DFT results

α-WSi2, (001) facet, film 15.7 angstroms in thickness
functional: DFT (r2SCAN)
density of states within about 0.2 eV of the Fermi energy: 0.259 states/eV per atom

BaSrZrSnO6 (space group #216)
functional: DFT (LDA)
Hill-averaged shear modulus GH: 98.55 GPa
polycrystalline Young's modulus (Hill): 248.5 GPa
Poisson's ratio (Hill): 0.261
polycrystalline longitudinal elastic wave velocity vl: 6.892 km/s
vt (polycrystal): 3.921 km/s
Debye temperature from elastic wave velocities: 541.6 K

w-BN (space group #186), (11-20) facet, film 7.6 angstroms in thickness
functional: DFT (r2SCAN)
calculated Eg: 4.55 eV
lab value: bulk BN (phase not stated): band gap 6.4 eV (300 K, indirect)

Fe2Co2Ni (space group #12), (001) facet, film 5.5 angstroms in thickness
functional: DFT (PBE)
calculated Eg: 0.00 eV

MgZnSiO4 (space group I212121), In substituting for Zn, 1 in 4
functional: PW91
remark: doubtful: it includes the strain energy of another functional's geometry
substitution energy: 1.91 eV

H4MgCdO4 (space group #12)
functional: DFT (LDA)
remark: doubtful: it includes the strain energy of another functional's geometry
mixing enthalpy with respect to P-3m1 H2CdO2 and P-3m1 H2MgO2: 10.52 meV per atom

ordered W0.25Mo0.75S2 (space group #8), 2D slab, 2-layer slab
functional: PBE+D3(BJ)
electron band mass: 0.90 m₀

InGaAl2O6 (space group R3), neutral O vacancy (3-fold site), 40-atom cell
functional: DFT (PBEsol)
avg. 1NN radial relaxation around the defect (+ outward, − inward): -0.046 Å
largest displacement magnitude among host-lattice atoms: 0.431 Å

Nb2VSnO8 (space group #44)
functional: DFT (LDA)
remark: doubtful: the cell and its end members may not have kept one structure
mixing enthalpy with respect to Immm VSn3O8 and Immm Nb3VO8: 16.76 meV per atom

rutile HfO2, Vac_Hf×, 24-atom supercell, Hf-rich conditions
functional: LAK
remark: doubtful: it includes the strain energy of another functional's geometry
formation energy E_f: 18.59 eV

beta-MnB
functional: DFT (PBEsol)
volume per atom: 8.1 Å³ per atom
lab value: volume 8.59 Å³/atom (300 K, diffraction)

VCr2O6 (space group #136), (001) facet, film 8.6 angstroms in thickness
functional: DFT (PBEsol)
magnetic moment per atom: 0.56 μB per atom

H2P2ZrO6 (space group P-3m1)
functional: DFT (PBEsol)
calculated minimum direct band gap: 3.936 eV

HfSTe (space group #156)
functional: DFT (LDA)
density of states within about 0.2 eV of the Fermi energy: 0.232 states/eV per atom
⟨vF⟩: 3.986 10⁵ m/s

ordered Sn0.0625Ge0.0625Si0.875 (space group #8)
functional: GFN1-xTB (tight binding)
Hill-averaged shear modulus GH: 41.04 GPa
polycrystalline Young's modulus (Hill): 105.3 GPa
highest Γ-point phonon frequency of the simulation cell: 450.7 cm⁻¹
mixing enthalpy with respect to Pm GeSi7 and Pm SnSi7: -12.56 meV per atom
Poisson's ratio (Hill): 0.283
Vickers hardness HV from an empirical formula: 6.197 GPa

Ga3PAs2 (space group #44), (100) facet, film 7.9 angstroms in thickness
functional: HSE06@PBE
calculated minimum direct band gap: 1.913 eV

KMgBi (space group #129), (100) facet, film 9.7 angstroms in thickness
functional: HSE06@PBE
calculated minimum direct band gap: 0.990 eV
lab value: bulk KMgBi (P4/nmm): band gap 0.02 eV (single crystal, 5.2 K, scanning tunnelling spectroscopy)

zinc-blende MgSe (space group F-43m), (110) surface, 16.8 Å film
functional: DFT (r2SCAN)
avg. NN distance rNN: 2.539 Å
film thickness t from the outermost nuclear positions: 14.96 Å
min. internuclear distance: 2.486 Å

PtNiAlAs (space group #31), (100) facet, film 3.7 angstroms in thickness
functional: DFT (PBE)
density of states within about 0.2 eV of the Fermi energy: 0.542 states/eV per atom

YScInN3 (space group P3m1), (11-20) surface, 6.7 Å film
functional: hybrid DFT (HSE06)
calculated Eg: 1.80 eV

Pt2Si3 (space group #194), (0001) facet, film 18.0 angstroms in thickness
functional: DFT (PBE)
remark: doubtful: it includes the strain energy of another functional's geometry
specific surface energy: 1.12 J m-2

TlGaSeTe (space group #164)
functional: PBE+D3(BJ)
volume per atom: 29.8 Å³ per atom

CuAg2TaS2Te2 (space group #35)
functional: DFT (r2SCAN)
remark: doubtful: it includes the strain energy of another functional's geometry
mixing enthalpy with respect to Cmm2 Cu3TaS2Te2 and Cmm2 Ag3TaS2Te2: -10.51 meV per atom

Cu2FeSnSe4 (space group #121), Vac_Sn×, 32-atom simulation cell
functional: DFT (r2SCAN)
density of states within about 0.4 eV of the Fermi energy: 0.443 states/eV per atom
spin polarization around the Fermi energy: 26.56 %
maximum local spin moment: 3.406 μB

ScInO3 (space group #148)
functional: RPBE
remark: doubtful: it includes the strain energy of another functional's geometry
heat of formation: -2.32 eV atom⁻¹

MnReSb8 (space group #1)
functional: DFT (PBEsol)
density of states within about 0.4 eV of the Fermi energy: 0.506 states/eV per atom
spin polarization around the Fermi energy: -11.86 %
maximum local spin moment: 1.797 μB

TaCrMoC3 (space group #156), N_C (next to 3 Cr and 3 Mo), +1% (0001) epitaxial strain, dopant fraction 1/12
functional: PET-OMat-S (machine-learned potential)
substitution energy: -1.08 eV

huebnerite MnWO4, (001) facet, film 7.5 angstroms in thickness
functional: DFT (PBE)
remark: doubtful: it includes the strain energy of another functional's geometry
specific surface energy: 0.95 J m-2

AgCrTe2 (space group R3m), (11-20) surface, 8.2 Å film
functional: DFT (LDA)
magnetic moment per atom: 0.75 μB per atom

Ir
functional: DFT (LDA)
volume per atom: 13.9 Å³ per atom
lab value: volume 14.15 Å³/atom (diffraction)

Si2CGe (space group #156), (11-20) facet, film 6.8 angstroms in thickness
functional: DFT (r2SCAN)
ionization potential: 4.62 eV

Ga5AlPAs5 (space group #6), Al_Ga× (site 2 of 5), 24-atom simulation cell
functional: PBE0@PBE
calculated max. energy gap near EF: 2.100 eV
calculated HOMO-LUMO gap: 2.100 eV